First-principles data

At the HISS level, a (100) film of FeCo4Ge (thickness t ≈ 15 Å (ordered-cell indices), Ir substitution at the outermost Co sites) (remark: doubtful: the cells may be in different spin or electronic states, so their differences needn't come from the stated change) shows a net magnetic moment of 1.6 μB/atom.
At the PBEsol level, orthorhombic ordered Ba0.5Ca0.5Mg2Bi2 [Cmmm, #65] (remark: doubtful: the cell and its end members may not have kept one structure) shows an energy of mixing from BaMg2Bi2 and CaMg2Bi2 in the I4/mmm structure of 3.763 meV/atom.
According to r2SCAN, a (100) film of Pt2Pd3Zn2 (thickness t ≈ 13 Å (ordered-cell indices), Ni substitution at the outermost Pd sites) has a net magnetic moment of 0.1 μB/atom.
At the TASK level, the (001) surface of Ca4FeO5 [I4/m] (9.4 Å film) shows a largest spin moment on one atom of 3.727 μB.
At the r²SCAN+rVV10 level, the (001) surface of ZnMoO4 [P2/c] (7.3 Å film) shows a surface energy of 1.3 J/m2.
At the HSEsol level, a (110)-oriented cubic Fr2ScInCl6 surface [Fm-3m, #225] (film thickness 7.7 Å) shows a computed smallest direct gap of 4.620 eV.
According to PET-MAD-S 1.6+D3(BJ) (machine-learned potential), orthorhombic ordered ZrS0.5Se1.5 [Pmn21, #31] has a volume of 25 Å³/atom.
According to PBEsol, a Cu(i)⁰ center in trigonal CsMnO6At [P312, #149] (27-site supercell) has a net spin moment of the cell of 8 μB and a largest spin moment on one atom of 2.419 μB.
At the HSE06 level, monoclinic Ga6NP2As3 [C2, #5] shows a computed widest gap near the Fermi level of 1.190 eV and a computed gap between filled and empty levels of 1.190 eV.
According to GFN1-xTB (tight binding), orthorhombic CSi2Ge [Pmn21, #31] has a density of states within about 0.4 eV of the Fermi level of 0.079 states/eV per atom and an energy of mixing from CSi3 and CGe3 in the Pmmn structure of -94.32 meV/atom.
According to HSE06, a V(N)⁰ center (site 1 of 4) in monoclinic Ga2AlN2As [Pm, #6] (pure-element reservoirs, 24-atom supercell) (remark: doubtful: it includes the strain energy of another functional's geometry) has a formation energy of 2.2 eV.
At the MACE-MPA-0 (machine-learned potential) level, orthorhombic ordered In0.8Al0.2P0.6Sb0.4 [Imm2, #44] shows a volume of 29 Å³/atom.
According to SOGGA, a neutral H interstitial in Ta5Ru6Cu [Immm] (24-atom cell) has a density of states within about 0.4 eV of the Fermi level of 0.586 states/eV per atom.
According to vdW-DF, tetragonal ordered LaAg2In0.5Ga1.5 [P-4m2, #115] has a density of states within about 0.4 eV of the Fermi level of 0.631 states/eV per atom.
At the AM05 level, tetragonal Cs2RuCl4Br2 [I4/mmm, #139] shows a volume of 32 Å³/atom.
At the MS0 level, fluorite-type PtAl2 [Fm-3m] shows a density of states within about 0.4 eV of the Fermi level of 0.378 states/eV per atom.
At the r²SCAN+rVV10 level, As substituting for Te (site 2 of 3) in MoTe2 [P-6m2] (4.17% As) (remark: doubtful) shows a computed widest gap near the Fermi level of 0.526 eV. In experiments on undoped MoTe2 (2H, P63/mmc), the band gap is 0.88 eV (300 K, infrared measurement at ambient conditions).
At the r2SCAN level, the (100) surface of Sr2Pt4Si3 [I-4m2] (6.2 Å film) shows a surface energy of 1.2 J/m2.
According to SevenNet-0 (machine-learned potential), a (110)-oriented tetragonal ordered MgSe0.5Te0.5 surface [P4/mmm, #123] (film thickness 8.6 Å) has a surface energy of 0.2 J/m2.
At the LDA level, Se substituting for S (next to 1 Sb) in a sheet of SbS2 (1 in 20) (remark: doubtful: the cells may differ in a second way, such as a distortion that only some of them made, so their differences needn't come from the stated change) shows an ionization energy of 5.2 eV.
At the r²SCAN+D4 level, a neutral Ga-on-Sb antisite in Ga5As4Sb [I-4] (40-atom cell) (remark: doubtful) shows a net spin moment of the cell of 0.250 μB and a largest spin moment on one atom of 0.037 μB.
According to r²SCAN+rVV10, Cl substituting for Se (site 2 of 2) in Pb8SSe6Te [Cmmm] (1 in 12) has a substitution energy of -0.2 eV.
According to PBEsol, monoclinic Rb2Cu2HfTe4 [C2/m, #12] has a density of states within about 0.2 eV of the Fermi level of 0.117 states/eV per atom.
At the HSE06+D3(BJ) level, a V(Te)⁰ center (site 1 of 4) in monoclinic ordered Hf0.5Zr0.5SeTe [Pm, #6] (pure-element reservoirs, 24-atom supercell) (remark: doubtful: it includes the strain energy of another functional's geometry) shows a formation energy of 3.7 eV.